formula	symmetry	case	lab value	theory	V/N [Å^3/atom]
BaAgSb	#194	-	volume 30.99 Å³/atom (diffraction)	mBEEF	31.9
Sr₂AgO₂I	#166	-	-	DFT-r2SCAN	25.0
OsBi₂	#58	-	-	DFT-r2SCAN	24.3
cubic double perovskite Sr₂AlNbO₆	-	under biaxial strain of +1% in the (111) plane	-	DFT-PBEsol	11.9
TiAlC₂	#123	-	-	SevenNet-0 (machine-learned potential)	10.0
Hf₃In₂Al	#123	-	-	r2SCAN+SOC	20.4
Y₃BiO	#221	-	-	MS-B86bl	22.4
Ti5Ir	Cmmm	-	-	PET-OMat-S (machine-learned potential)	16.1
BaPdInGa	#160	-	-	PET-MAD-S 1.6 (machine-learned potential)	26.9
MgBi₄O₈	#2	under biaxial strain of +2% in the (001) plane	-	PET-OMAD-S+D3(BJ) (machine-learned potential)	15.1
Al₄O₄I₃Br	#8	-	-	BEEF-vdW	20.5
Cu₅Ga	#65	-	-	HSEsol	11.9